First-principles data

HIrO2 [Pnnm] by r2SCAN+rVV10 -> ΔE_f -0.85 eV/atom
CdCuO2 [P2_1/m] by r²SCAN -> ΔE_f -0.93 eV/atom
GaSCl [Pca21] by PBE -> ΔE_f -0.91 eV/atom
F6NaRb2Y [I4/m] by r2SCAN+rVV10 -> ΔE_f -3.62 eV/atom
BH4Li [P6_3] by r²SCAN -> ΔE_f -0.34 eV/atom [measured: BH4Li (Pnma): formation enthalpy = -184.7 kJ/mol (powder, 298.15 K, calorimetry of hydrolysis in aqueous HCl)]
HgIn2Te2 [C2/m] by r2SCAN+rVV10 -> ΔE_f -0.25 eV/atom
chalcopyrite AgAlTe2 by PBE -> ΔE_f -0.36 eV/atom
CaMgO2 [R-3m] by r2SCAN+rVV10 -> ΔE_f -3.06 eV/atom